First-principles data

Calculations on MnSeTe [P21/c] with GGA-PBE yield a density of states within about 0.4 eV of the Fermi level of 0.659 states/eV per atom, a spin polarisation near the Fermi level of 9.79 % and a largest spin moment on one atom of 3.301 μB.
Calculations on In4C2Ge [R3m] with optB86b-vdW yield a density of states within about 0.2 eV of the Fermi level of 0.316 states/eV per atom.
Calculations on Cr<sub>4</sub>OS<sub>3</sub>Br<sub>4</sub> [Pmm2] with rev-vdW-DF2 yield a largest spin moment on one atom of 2.992 μB.
With GGA-PBEsol, we obtain for MgNb<sub>3</sub> [Pm-3n] (biaxial ε<sub>∥</sub> = -1%, (001) plane) a calculated band gap of 0.00 eV.
With PET-MAD-S 1.6 (machine-learned potential), we obtain for Ga2Al2GeO8 [C2/m] (+0.5% uniaxial strain along [010]) a volume of 10.3 Å³ per atom.
With HSE06@PBE, we obtain for Os4GeSi3 [R3] (+3% biaxial strain in the (11-20) plane) (remark: doubtful: the step to a band edge, which was taken from another method's bands, may not hold here) a calculated smallest direct gap of 0.725 eV.
Calculations on InSc<sub>2</sub>AlN<sub>4</sub> [P2/m] with r2SCAN meta-GGA yield an elastic Debye temperature of 736.8 K.
With GGA-PBEsol, we obtain for Mg4CuGaO6 [P2/m] (at 4 GPa) a calculated smallest direct gap of 0.733 eV.
Calculations on AlCu [Pm-3m] with PBE+D3 (remark: doubtful: it includes the strain energy of another functional's geometry) yield a formation energy of -0.16 eV per atom. Experimentally, AlCu (C2/m) has a formation enthalpy of -9.8 kcal/mol (298 K).
With PBE0, we obtain for CdZnS<sub>2</sub> [P3m1] a calculated band gap of 3.02 eV.
Calculations on Ti<sub>2</sub>CS [P6<sub>3</sub>/mmc] with r2SCAN meta-GGA yield a volume of 12.5 Å³ per atom. Measurements on Ti2CS (P63/mmc) find a volume of 12.49 Å³/atom (diffraction).
Calculations on Ge<sub>3</sub>Si<sub>11</sub> [Imm2] (at a pressure of 1.5 GPa) with GGA-PBE yield a hole mass (harmonic mean over directions) of 0.195 m_e.
Calculations on Sr2ZrTiO6 [Fm-3m] (+3% uniaxial strain along [111], other dimensions held) with rigid-ion Morse (force field) yield an energy relative to the unstrained cell of 10.46 meV/atom and a uniaxial stress, positive in tension of 8.287 GPa.
Calculations on Li<sub>9</sub>P<sub>2</sub>N [R-3m] with GGA-PBEsol yield a mean electron effective mass of 0.37 electron masses.
With MACE-MPA-0 (machine-learned potential), we obtain for BaSc2TiO6 [R32] (remark: without LO-TO splitting) a highest zone-center phonon frequency of 731 cm⁻¹.
With DFT-LDA, we obtain for Y2Si3O9 [P63/mcm] a formation energy of -3.48 eV per atom.
Calculations on Mg<sub>4</sub>SnSiO<sub>8</sub> [F-43m] (biaxial ε<sub>∥</sub> = +3%, (001) plane) with GGA-PBE (remark: without LO-TO splitting) yield a highest zone-center phonon frequency of 726 cm⁻¹.
With revPBE, we obtain for MgPb [Pmma] (biaxial ε<sub>∥</sub> = +1.5%, (001) plane) a calculated band gap of 0.00 eV.
With GGA-PBE, we obtain for Li2TaNbSe6 [R3] a hole mass (harmonic mean over directions) of 0.462 m_e.
With GGA-PBEsol, we obtain for Mg<sub>3</sub>Zn<sub>2</sub>CdO<sub>6</sub> [Pm] (uniaxial strain ∥ [010]: -1.6%) a volume of 12.5 Å³ per atom.
Calculations on PtNi<sub>2</sub> [I4/mmm] (at the lattice parameters of FeNi<sub>2</sub>) with GGA-PBEsol yield a lowest optical phonon at the zone centre (negative if imaginary) of 168.0 cm⁻¹.
Calculations on t-Te (uniaxial strain ∥ [11-20]: -1.5%) with GGA-PBE yield an energy relative to the unstrained cell of 0.548 meV/atom and a uniaxial stress, positive in tension of -0.337 GPa.
Calculations on CdTe (biaxial ε<sub>∥</sub> = -2.4%, (001) plane) with PET-OMAD-S (machine-learned potential) yield an energy relative to the unstrained cell of 4.993 meV/atom and a mean in-plane stress, positive in tension of -0.965 GPa.
With DFT-LDA, we obtain for LaSO [Cmce] (biaxial ε<sub>∥</sub> = -2.25%, (001) plane) a calculated band gap of 1.47 eV. In experiments on LaSO (Cmce), the optical gap is 2.56 eV (the onset of absorption within the sulphur pairs, at an unstated temperature, by diffuse reflectance, on a powder).